Computed values

At the DFT-r2SCAN level, NaIO3 (R3c) shows a calculated least direct gap of 3.19 eV.
According to DFT-r2SCAN, the (331) surface of Mg2PtHg (Fm-3m) has a work function of 4.1 eV.
At the Boltzmann equation in r2SCAN level, IrBO3 (R-3c) (temperature: 300) shows a mean lattice thermal conductivity at 300 K by the Boltzmann equation in r2SCAN of 73.60 W/(m K), a lattice thermal conductivity in r2SCAN at 300 K in the worst direction of 69.0 W/(m K), a ratio of the best direction's lattice thermal conductivity to the worst's at 300 K by the Boltzmann equation in r2SCAN of 1.10, a mean width of the phonons, as a share of their frequency, at 300 K by the Boltzmann equation in r2SCAN of 0.54 % and a share of the lattice thermal conductivity that is tunnelling between modes at 300 K by the Boltzmann equation in r2SCAN of 0.48 %.
According to r2SCAN+rVV10, RuAs4 (P2_1/c) has a density of 7.12 g/cm³, an energy above competing phases of 59 meV/atom and a cohesive energy of 4.01 eV/atom.
According to r2SCAN+rVV10, the (104) surface of Sc2Cd2O (P4/nmm) has a work function of 3.8 eV.
At the DFT-r2SCAN level, VW2Si6 (I4/mmm) shows a bulk modulus of 218 GPa.
At the r2SCAN+rVV10 level, MgSi(BO3)F3 (R3) shows a bulk modulus of 150 GPa.
According to r2SCAN+U, Cu2Zn3(AsO4)3 (P-1) (remark: the magnetic order is undecided) has a net moment of 0.1 μB/atom.
At the DFT-r2SCAN level, BeTa2SiO8 (I-4m2) shows a shear modulus of 131 GPa and a Young's modulus of 338 GPa.
At the DFT-HSE06 level, 4H-AlN shows a lattice thermal conductivity in its best direction at 300 K by the Boltzmann equation in HSE06 of 258.24 W/(m K).
At the DFT-r2SCAN level, the (110) face of PtZn4 (P2_13) shows a surface energy of 1.1 J/m2.
At the r2SCAN+rVV10 level, KCu3Se2 (P-3m1) shows a shear modulus of 14 GPa and a Young's modulus of 34 GPa.
At the r2SCAN+U level, ErZr3Ru4 (Im-3m) shows a shear modulus of 92 GPa and a Young's modulus of 234 GPa.
According to DFT-r2SCAN, PbPtS (P2_13) has a density of 11.70 g/cm³ and a cohesive energy of 4.28 eV/atom.
According to DFT-r2SCAN, the (10-1) surface of Rb4La2BiSbF16 (P1) has a surface energy of 0.4 J/m2.
At the DFT-r2SCAN level, Mn4N3 (I4/mmm) shows a largest atomic moment of 3.33 μB, a magnetisation of 0.13 T, a size of the spin polarisation at Fermi level of 47 % and a lead of parallel spins over the best other order of -198 meV per magnetic atom.
At the r2SCAN, from the optical spectrum level, Li6GeSbS2 (I4/mmm) shows a plasma energy of the free electrons of 5.32 eV.
According to Boltzmann equation in r2SCAN+rVV10, Tl2Sn2S3 (C2/c) (temperature: 300) has a mean width of the phonons, as a share of their frequency, at 300 K by the Boltzmann equation in r2SCAN of 9.31 %.
At the AMSET without the carriers' screening of phonons (r2SCAN's bands fitted to HSE06's, with spin-orbit coupling) level, HgZnTe2 (I-42d) (temperature: 600, bands: hse06, carriers: holes, doping: 19) shows a mobility of holes at 600 K by AMSET of 28 cm²/(V s), a mobility of holes at 600 K by AMSET along the second-best axis of 27 cm²/(V s), a share of polar phonons in the pure crystal's scattering of holes at 600 K of 94 %, a rate at which polar phonons scatter holes in the pure crystal at 600 K of 119.4 per ps, a mobility with 10¹⁹ holes per cm³ at 600 K by AMSET of 26 cm²/(V s) and a conductivity with 10¹⁹ holes per cm³ at 600 K by AMSET of 42 S/cm.
At the r2SCAN+rVV10 level, YOI (Imm2) shows a net moment of 0.0 μB/atom.
According to DFT-r2SCAN, TiAl3-type TaPt3 has a bulk modulus of 287 GPa.
According to DFT-HSE06, RuTeSe (P213) has a calculated least direct gap of 1.34 eV.
At the DFT-r2SCAN level, LaFeC2 (Amm2) shows a net moment of 0.0 μB/atom.
According to Boltzmann transport with scattering in proportion to the density of states (r2SCAN's bands fitted to HSE06's, with spin-orbit coupling), hR24-WB3 (temperature: 600, bands: hse06) has a Seebeck coefficient without doping at 600 K, with scattering in proportion to the density of states of 12 μV/K.
According to r2SCAN+rVV10, CuCrS2 (P21/m) has a calculated band gap of 1.0 eV. Experiment gives CuCrS2 (R3m) a band gap of 0.83 eV (nanostructure, UV-vis-NIR absorption).
According to r2SCAN+rVV10, NbOI3 (Cm) has a net moment of 0.0 μB/atom.
According to r2SCAN+rVV10, Er7Ga2Si6 (Immm) (remark: 4f moments left out) has a net moment of 0.0 μB/atom.
According to DFT-r2SCAN, Fe4Co4GaAl4Si3 (P-43m) has a bulk modulus of 230 GPa.
At the Boltzmann equation in PET-MAD, on a structure that the potential relaxed and DFT didn't level, AgCu2TaSe4 (P-42m) (temperature: 300) shows a mean lattice thermal conductivity at 300 K by the Boltzmann equation in a learned potential of 1.45 W/(m K), a lattice thermal conductivity in its best direction at 300 K by the Boltzmann equation in a learned potential of 1.58 W/(m K), a lattice thermal conductivity in its worst direction at 300 K by the Boltzmann equation in a learned potential of 1.19 W/(m K), a ratio of the best direction's lattice thermal conductivity to the worst's at 300 K by the Boltzmann equation in a learned potential of 1.33, a mean lattice thermal conductivity with one isotope of each element at 300 K by the Boltzmann equation in a learned potential of 1.46 W/(m K) and a mean width of the phonons, as a share of their frequency, at 300 K by the Boltzmann equation in a learned potential of 3.29 %.
According to DFT-r2SCAN, NbIrSn (F-43m) has a volume of 20 Å³/atom.
According to phonons alone in r2SCAN, at 300 K, Nb2Mo (I4/mmm) (spin-orbit: if heavy) has a phonon-limited resistivity at 300 K of 10.02 μΩ cm and a mean free path of electrons at 300 K in r2SCAN, with any correction for spin-orbit coupling of 7.2 nm.
According to r2SCAN+rVV10, Hg2PoSe (I-42d) has a net moment of 0.0 μB/atom.